We ran MACE-MPA-0 (machine-learned potential) on Hf₃TiIn (space group Imm2) (uniaxially strained by +2% along [100]) (remark: without LO-TO splitting) and found that its highest-frequency Γ mode without LO–TO splitting is 166 cm⁻¹. When TiS (space group P6̄m2) ([11̄00], [0001] shear strain component = +1.5%) is calculated with DFT (r2SCAN) (remark: without LO-TO splitting), the highest-frequency Γ mode without LO–TO splitting is 380 cm⁻¹. Measurements on SrCO3 (Pnma) find a highest zone-centre phonon of 1546 cm⁻¹ (298 K, Raman spectroscopy). When SrCO₃ (space group C2/m) is calculated with DFT-PBEsol (remark: without LO-TO splitting), the highest-frequency Γ mode without LO–TO splitting is 1545 cm⁻¹. When NbMo₂Se₂Te₄ (space group P3m1) (-4.5% biaxial strain parallel to (0001)) is calculated with rVV10 (remark: without LO-TO splitting), the highest-frequency Γ mode without LO–TO splitting is 299 cm⁻¹. When GaAl2P3 (space group Imm2) (+2% uniaxial strain along [100]) is calculated with DFT-PBEsol (remark: without LO-TO splitting), the highest-frequency Γ mode without LO–TO splitting is 437 cm⁻¹. When Mo₃WN₂ (space group Pmm2) (uniaxially strained by +1% along [001]) is calculated with PET-OMat-S (machine-learned potential) (remark: without LO-TO splitting), the highest-frequency Γ mode without LO–TO splitting is 564 cm⁻¹. When Mg₃PbSe₄ (space group I4̄2m) is calculated with DFT (r2SCAN) (remark: without LO-TO splitting), the highest-frequency Γ mode without LO–TO splitting is 289 cm⁻¹. We ran MACE-MPA-0 (machine-learned potential) on Sc₃C (space group R3̄m) (remark: without LO-TO splitting) and found that its highest-frequency Γ mode without LO–TO splitting is 409 cm⁻¹. When Zr₅Mo (space group C2/m) ((001)-plane biaxial strain: +2.4%, cell clamped out of plane) is calculated with PET-OMat-S (machine-learned potential) (remark: without LO-TO splitting), the highest-frequency Γ mode without LO–TO splitting is 179 cm⁻¹. We ran DFT (r2SCAN) on CoB (space group Pnma) (+3% biaxial strain parallel to (010)) (remark: without LO-TO splitting) and found that its highest-frequency Γ mode without LO–TO splitting is 775 cm⁻¹. We ran DFT (r2SCAN) on Rb₂PdF₂I₂ (space group Pmm2) (remark: without LO-TO splitting) and found that its highest-frequency Γ mode without LO–TO splitting is 387 cm⁻¹. We ran DFT-PBEsol on In₂AlGaAs₂Sb₂ (space group Pm) (-3% biaxial strain parallel to (001)) (remark: without LO-TO splitting) and found that its highest-frequency Γ mode without LO–TO splitting is 335 cm⁻¹.